First-principles data

According to LDA, the MgC2(110) surface (P4_2/mnm) (8.3 Å film) has a calculated min. direct gap of 2.543 eV.
According to HSE06, the (11-20) surface of In2Al2PAs3 (P3m1) (8.2 Å film) has a calculated min. direct gap of 2.217 eV.
According to GAM, CsHIF7 (P-1) has a calculated min. direct gap of 4.939 eV.
At the GW (G0W0@r2SCAN) level, Rb2NiS2 (Immm) shows a calculated min. direct gap of 2.783 eV.
At the HSE06 level, the Ga3AlP2Sb2(11-20) surface (R3m) (6.1 Å film) shows a calculated min. direct gap of 0.819 eV.
According to HSE06, the MgZn3O4(010) surface (P2_1/m) (4.5 Å film) has a calculated min. direct gap of 1.125 eV. In the lab, MgZn3O4 (alloy, P63mc) shows a band gap of 3.83 eV (film, optical absorption).
According to HSEsol+SOC, the (100) surface of Cu2HgSiS4 (I-42m) (5.4 Å film) has a calculated min. direct gap of 1.775 eV.
According to HISS, a sheet of GeSbTe3 (R-3) (1 layer) has a calculated min. direct gap of 1.838 eV.
According to r2SCAN+D3(BJ), CaTiF6 (Fm-3m) has a calculated min. direct gap of 5.406 eV.
At the rev-vdW-DF2 level, a two-dimensional (2D) nanosheet of HfW2O8 (P-3m1) (2 layers) shows a calculated min. direct gap of 3.844 eV.
At the HSEsol level, RbK4CuSb2 (R-3m) shows a calculated min. direct gap of 1.583 eV.
According to vdW-DF-cx, a two-dimensional (2D) nanosheet of W2S3Se (P2_1/m) (1 layer) has a calculated min. direct gap of 1.846 eV.
According to PBEsol, KBaSb (P6_3/mmc) has a calculated min. direct gap of 0.434 eV.
According to PBEsol+D3, the wurtzite LiBr(10-10) surface (10.7 Å film) has a calculated min. direct gap of 4.928 eV. As measured, bulk LiBr (rock salt, Fm-3m) has a band gap of 7.6 eV (mostly low-temperature values).
At the HSE06 level, the SrLaAsS(11-20) surface (R3m) (6.5 Å film) shows a calculated min. direct gap of 0.983 eV.
According to r2SCAN+rVV10, TaNbN2 (Imm2) has a calculated min. direct gap of 0.850 eV.